Within HSE06 hybrid DFT, Cs4TlI5 (I4) is found to have a computed band gap of 4.3 eV.
PdCu3Ga8 (Pm-3m) was studied in r2SCAN meta-GGA, where its density equals 7.30 g/cm³, its energy above competing phases equals -2 meV/atom, its cohesive energy equals 3.40 eV/atom and its states at Fermi level equals 0.29 per eV per atom.
Nb$_3$NiSi$_3$ (C2/m, no. 12) was studied in GGA-PBEsol, where its mean surface energy of the equilibrium shape equals 2.22 J/m², its share of the equilibrium shape on its main form of face equals 15 %, its flatness of the equilibrium shape equals 1.03, its elongation of the equilibrium shape equals 1.04, its sphericity of the equilibrium shape equals 0.94 and its formation energy of a 5 nm particle equals -0.471 eV per atom.
Within the study of a defect (r2SCAN, against HSE06's band edges), Cr on Si's site in tetragonal SiS2 (I-42d) is found to have a defect's formation energy in mid-gap, under the growth that favours it of 1.38 eV.
Within r2SCAN meta-GGA, a (114)-oriented Ac$_2$InTe surface (P4/mmm, no. 123) is found to have a surface energy of 0.7 J/m².
Within the study of doping limits (r2SCAN, against HSE06's band edges), Cu$_2$BeSnTe$_4$ (I$\bar{4}$, no. 82) is found to have a n-type doping limit below the conduction-band bottom of 0.28 eV and a p-type doping limit above the valence-band top of -0.15 eV.
ThCr2Si2-type LaCo2P2 (I4/mmm) was studied in r2SCAN meta-GGA, where its density equals 6.64 g/cm³, its energy above competing phases equals -8 meV/atom, its cohesive energy equals 5.04 eV/atom and its states at Fermi level equals 0.49 per eV per atom.
Within r2SCAN meta-GGA, Mg$_{16}$Hf$_7$TaO$_{32}$ (C2/m, no. 12) is found to have a volume of 13 Å³ per atom.
Within GGA-PBEsol, La6As5Se (C2/m) is found to have a bulk modulus of 73 GPa.
Within r2SCAN0, Mg2SiO4 (Fd-3m) is found to have a volume of 9 Å³ per atom. As measured, it has a volume of 9.36 Å³/atom (diffraction).
Within r2SCAN meta-GGA, Dy$_4$CrGa$_{12}$ (Im$\bar{3}$m, no. 229) is found to have a formation energy of -0.6 eV per atom.
The (001) surface of Ruddlesden-Popper Sr2TiO4 (I4/mmm) was studied in band alignment (HSE06, as a correction to r2SCAN), where its barrier for electrons from cubic SiC by HSE06 equals 3.12 eV, its barrier for holes from cubic SiC by HSE06 equals -1.83 eV and its limiting barrier from cubic SiC by HSE06 at the most stable face equals -1.83 eV.